DFT results

| crystal | symmetry | system | experimental value | theory | remark | result |
|---|---|---|---|---|---|---|
| TiSc2SiO7 | Cm | (010) surface, 8.7 Å thick | - | PW91 | - | conduction band minimum below the vacuum level 2.3 eV |
| Rh3Li2NaO6 | C2/m | - | - | PBE | - | average volume per atom 10 Å³/atom |
| TiHfSi2 | Pmc21 | (010) surface, 10.3 Å thick | - | r2SCAN+SOC | doubtful: it includes the strain energy of another functional's geometry | surface formation energy 2.5 J m-2 |
| CaRb2H4 | I4/mmm | (001) surface, 21.9 Å thick | - | PBEsol | - | ionisation energy 4.0 eV |
| Al2NP | R-3m | neutral aluminum-site vacancy, 28-atom cell, μ_i = μ_i(pure element) | - | PET-OMAD-S (machine-learned potential) | - | ΔE_f -0.9 eV |
| zinc-blende AlP | F-43m | (110) surface, 3.9 Å film | - | revPBE+D3(BJ) | - | ionisation energy 6.1 eV |
| Sn2SSe3 | Pm | - | - | rev-vdW-DF2 | - | E_f -0.3 eV per atom |
| Al3Co3Ti2 | R3m | (11-20) surface, 6.9 Å thick | - | PET-OMat-S (machine-learned potential) | - | surface formation energy 1.3 J m-2 |
| ZnMg3N | R-3m | neutral nitrogen-site vacancy, supercell size: 40 atoms | - | LDA | doubtful | mean density of states in a window of roughly ±0.4 eV centred on E_F 0.283 states/eV per atom |
| stishovite (silicon dioxide) | P42/mnm | (100) surface, 10.6 Å thick | bulk SiO2 (P42/mnm): optical gap = 8.75 eV (single crystal, 290 K, optical absorption threshold) | HSE06@PBE | - | calculated E_g (direct) 6.518 eV |
| ZnSnSb2 | - | (110) film, about 9 Å thick, with P for the outermost Sb | - | HSE06@PBE | - | calculated E_g (direct) 0.939 eV |
| fluorite cadmium(II) fluoride | - | - | volume = 13.03 Å³/atom (diffraction) | rSCAN | - | average volume per atom 13 Å³/atom |
| AlGa2N3 | Imm2 | - | AlGa2N3 (alloy, P63mc): band gap = 4.09 eV (film, photoluminescence peak) | HSE06@PBE | - | calculated maximum gap around the Fermi energy 3.792 eV; calculated electronic gap between occupied and empty levels 3.792 eV |
| Al4NiTi | Amm2 | neutral aluminum-on-nickel antisite, supercell size: 36 atoms | - | TPSS | - | mean density of states in a window of roughly ±0.4 eV centred on E_F 0.424 states/eV per atom |
| Al2Tl2AuCo | R-3m | (11-20) surface, 8.4 Å thick | - | PBE | - | mean density of states in a window of roughly ±0.2 eV centred on E_F 0.631 states/eV per atom |
| Al2Ga2InAs5 | R3m | (11-20) surface, 6.1 Å thick | - | PBEsol | - | average nearest-neighbor distance ⟨d_NN⟩ 2.471 Å; geometric slab thickness excluding atomic radii 4.874 Å; minimum interatomic distance 2.433 Å |